First-principles data

[GGA-PBEsol] body-centered cubic Pt: calculated energy gap = 0.00 eV; vs experiment: Pt (Fm-3m): band gap = 0 eV (a metal, no gap)
[rev-vdW-DF2] AlBP2 in P3m1, #156: calculated energy gap = 0.64 eV
[DD-RSH-CAM] rhombohedral double perovskite Ba2BiSbO6: calculated energy gap = 3.66 eV
[HISS+SOC] beta-AuSe, +0.5% uniaxial strain parallel to [001] (remark: doubtful): calculated energy gap = 0.45 eV; vs experiment: unstrained AuSe (α, C2/m): band gap = 0.6 eV (bulk)
[r2SCAN+SOC] Ti6GaSi in P-6m2, #187: calculated energy gap = 0.00 eV
[GLLB-SC] CN in Pnnm, #58, +1% biaxial strain parallel to (010), zero out-of-plane strain: calculated energy gap = 5.20 eV
[AM05] B3 MgTe: calculated energy gap = 2.46 eV; vs experiment: band gap = 3.5 eV (quoted in the Experimental column of Table 1)
[M08-SO] CoSn2I6 in C2/m, #12: calculated energy gap = 4.51 eV